Calculated properties

Q: What does r2SCAN give for barium magnesium tetrafluoride (Cmcm) ([010] axis strained uniaxially by +1%)?
A: The calculated band gap is 8.14 eV.
As measured, unstrained BaMgF4 (Cmc21) has an optical gap of 9.5 eV (absorption onset from transmission and excitation spectra).

Q: What does HSE06 give for magnesium aluminium oxide (Cmcm) (+1.2% (001) biaxial strain)?
A: The calculated band gap is 6.91 eV.

Q: What does LDA give for Mo2NbSnS8 (Amm2) (-1.6% uniaxial strain along [001])?
A: The calculated band gap is 0.00 eV.

Q: What does AM05 give for PbCl2F (I4/mmm)?
A: The calculated band gap is 0.37 eV.